RuTaO4 [Cmmm] by MACE-MPA-0 (machine-learned potential) => average volume per atom 12 Å³/atom
tetragonal ordered Mg0.5Zn0.5O [P4/mmm] by PBEsol => average volume per atom 10 Å³/atom
fcc Cu by PBE => average volume per atom 12 Å³/atom [experimental value: volume = 11.50 Å³/atom (diffraction)]
hexagonal Mo3CrN4 [P-6m2] by PBEsol => average volume per atom 9 Å³/atom
tetragonal FeCu3Co4Mn4Ni4 [I4mm] by PBE => average volume per atom 12 Å³/atom
orthorhombic CrFeTe2 [Imm2] by PBE => average volume per atom 21 Å³/atom
orthorhombic ZrSnSe4 [Imma] by PET-MAD-S 1.6 (machine-learned potential) => average volume per atom 27 Å³/atom
hcp Lu by PET-MAD-S 1.6 (machine-learned potential) => average volume per atom 28 Å³/atom [experimental value: volume = 29.69 Å³/atom (diffraction)]
rhombohedral Mg4Sn3SiN8 [R3m] by r2SCAN => average volume per atom 13 Å³/atom
rhombohedral SnSb2Te4 [R-3m] by rev-vdW-DF2 => average volume per atom 33 Å³/atom [experimental value: volume = 31.94 Å³/atom (diffraction)]
monoclinic La4S5O [Cm] by MACE-MPA-0 (machine-learned potential) => average volume per atom 26 Å³/atom
cubic In7Mo [Im-3m] by PET-OMat-S (machine-learned potential) (remark: not the ground state) => average volume per atom 24 Å³/atom
hexagonal ordered Al0.75Ga0.25N [P6_3mc] by PET-MAD-S 1.6+D3(BJ) (machine-learned potential) => average volume per atom 11 Å³/atom
monoclinic NaAgO2 [C2/m] by PBEsol => average volume per atom 13 Å³/atom
triclinic OsRu3GeSn3 [P1] by MACE-MPA-0 (machine-learned potential) => average volume per atom 17 Å³/atom
trigonal CdHgSTe [P3m1] by PBE => average volume per atom 31 Å³/atom
B1 LaSb by PET-OMat-S (machine-learned potential) => average volume per atom 35 Å³/atom [experimental value: volume = 34.17 Å³/atom (diffraction)]
hexagonal CaMg2 [P6_3/mmc] by PBEsol => average volume per atom 28 Å³/atom [experimental value: volume = 28.74 Å³/atom (293 K, diffraction)]
NiAsSe3 [C2/m] by LDA => average volume per atom 20 Å³/atom
C54 TiSi2 [Fddd] by PBE => average volume per atom 14 Å³/atom [experimental value: volume = 14.14 Å³/atom (diffraction)]
rhombohedral LuSc3Ga2Al2O12 [R3] by PBE => average volume per atom 11 Å³/atom
rhombohedral NaBiS2 [R-3m] by PET-OMat-S (machine-learned potential) => average volume per atom 24 Å³/atom
orthorhombic V3NbO10 [Amm2] by PBE => average volume per atom 15 Å³/atom
chalcopyrite AgGaSe2 by PBEsol => average volume per atom 24 Å³/atom [experimental value: volume = 24.26 Å³/atom (diffraction)]
2H-SnS2 by PET-MAD-S 1.6+D3(BJ) (machine-learned potential) => average volume per atom 23 Å³/atom
tetragonal LuTaO4 [I4_1/amd] by MACE-MPA-0 (machine-learned potential) => average volume per atom 14 Å³/atom [experimental value: LuTaO4 (P2/c): volume = 11.92 Å³/atom (diffraction)]
triclinic HfGeSi2N4O2 [P1] by LDA => average volume per atom 14 Å³/atom
monoclinic Hf2ZrSe6 [C2/m] by PBE+D3(BJ) => average volume per atom 24 Å³/atom
orthorhombic Sc3CoC4 [Immm] by PBEsol => average volume per atom 11 Å³/atom [experimental value: volume = 11.11 Å³/atom (293 K, diffraction)]
Ga7As2P2Sb3 [P1] by PBEsol => average volume per atom 25 Å³/atom
face-centered cubic Pd by r2SCAN+SOC => average volume per atom 15 Å³/atom [experimental value: volume = 14.71 Å³/atom (diffraction)]
orthorhombic ordered W0.5Mo1.5N [Imm2] by MACE-MPA-0 (machine-learned potential) => average volume per atom 12 Å³/atom